{"compound": "ScSbSeTe2", "system": "neutral Te vacancy (next to 3 Sc) in a sheet, 35-atom cell", "method": "GGA-PBEsol", "calculated widest gap near the Fermi level [eV]": 0.889, "calculated gap between filled and empty levels [eV]": 0.000}
{"compound": "SnGeSi2C4", "space_group": "Pm", "system": "Ge_{Sn}^0, cell size N_atoms = 32", "method": "PBE0@PBE", "calculated widest gap near the Fermi level [eV]": 2.556, "calculated gap between filled and empty levels [eV]": 2.556}
{"compound": "Be4CdS3Se2", "space_group": "R3m", "system": "Be_{S}^0 (site 1 of 3), cell size N_atoms = 40", "method": "B3LYP", "calculated widest gap near the Fermi level [eV]": 1.336, "calculated gap between filled and empty levels [eV]": 1.336, "largest spin moment on one atom [μB]": 0.433}
{"compound": "paraelectric SbSI", "experiment": "band gap 1.9 eV (powder, room-temperature diffuse reflectance)", "method": "HSE06@PBE", "calculated widest gap near the Fermi level [eV]": 2.293, "calculated gap between filled and empty levels [eV]": 2.293}
{"compound": "ZnCd3S3Se", "space_group": "Ima2", "method": "GGA-PBEsol", "calculated widest gap near the Fermi level [eV]": 0.898, "calculated gap between filled and empty levels [eV]": 0.898}
{"compound": "GaIn3Se3S", "space_group": "P3m1", "method": "HSE", "calculated widest gap near the Fermi level [eV]": 1.282, "calculated gap between filled and empty levels [eV]": 1.282}
{"compound": "ZnMg5S6", "space_group": "C2/m", "method": "r²SCAN", "calculated widest gap near the Fermi level [eV]": 2.392, "calculated gap between filled and empty levels [eV]": 2.392}
{"compound": "InGa5N6", "space_group": "P3m1", "system": "V_{N}^0 (site 5 of 6), cell size N_atoms = 48", "method": "PBE0", "calculated widest gap near the Fermi level [eV]": 1.783, "calculated gap between filled and empty levels [eV]": 0.221, "largest spin moment on one atom [μB]": 0.108}
{"compound": "NaLiCr2F8", "space_group": "Immm", "system": "Pb substituting for Cr, 1 in 6", "method": "WC", "calculated widest gap near the Fermi level [eV]": 1.200, "calculated gap between filled and empty levels [eV]": 0.000}
{"compound": "Zn2CdMgS4", "space_group": "P3m1", "system": "V_{S}^0 (next to 1 Cd and 3 Zn), cell size N_atoms = 32", "method": "LDA", "calculated widest gap near the Fermi level [eV]": 1.384, "calculated gap between filled and empty levels [eV]": 1.384}
{"compound": "HfZr3O8", "space_group": "I-42m", "system": "neutral Zr interstitial, 24-atom cell", "method": "GGA-PBEsol", "calculated widest gap near the Fermi level [eV]": 1.777, "calculated gap between filled and empty levels [eV]": 0.669}
{"compound": "GaInMg3O6", "space_group": "R3m", "system": "N_{O} (site 3 of 6), 1 in every 18 substituted", "method": "HSE06@PBE", "remark": "doubtful", "calculated widest gap near the Fermi level [eV]": 1.977}
{"compound": "CuAgO", "space_group": "Cmme", "method": "GGA-PBE", "calculated widest gap near the Fermi level [eV]": 0.243, "calculated gap between filled and empty levels [eV]": 0.243}
{"compound": "AlP", "space_group": "Imm2", "system": "O_{i}^0, biaxially strained by -1% in the (110) plane, cell of 32 atoms", "experiment": "undoped AlP (F-43m): band gap 2.45 eV (300 K)", "method": "GGA-PBEsol", "calculated widest gap near the Fermi level [eV]": 1.211, "calculated gap between filled and empty levels [eV]": 1.211}
{"compound": "Pb4SSe3", "space_group": "Pmm2", "method": "rev-vdW-DF2", "calculated widest gap near the Fermi level [eV]": 0.323, "calculated gap between filled and empty levels [eV]": 0.323}
{"compound": "MoW2S6", "system": "sheet", "method": "HSE", "calculated widest gap near the Fermi level [eV]": 2.225, "calculated gap between filled and empty levels [eV]": 2.225}